How well do first-principles methods describe ZnP2O6 (C2/c)?

### Volume
| source | value | notes |
|---|---|---|
| lab | 11.31 Å³/atom | diffraction |
| LDA | 11.01 Å³/atom | calculated |
| PET-OMat-S (machine-learned potential) | 11.96 Å³/atom | calculated |
| RPBE | 12.36 Å³/atom | calculated |
| SevenNet-0+D3(BJ) (machine-learned potential) | 11.54 Å³/atom | calculated |
| MACE-MPA-0 (machine-learned potential) | 12.08 Å³/atom | calculated |
| PBE | 12.03 Å³/atom | calculated |
| SevenNet-l3i5+D3(BJ) (machine-learned potential) | 11.55 Å³/atom | calculated |
| PBEsol | 11.42 Å³/atom | calculated |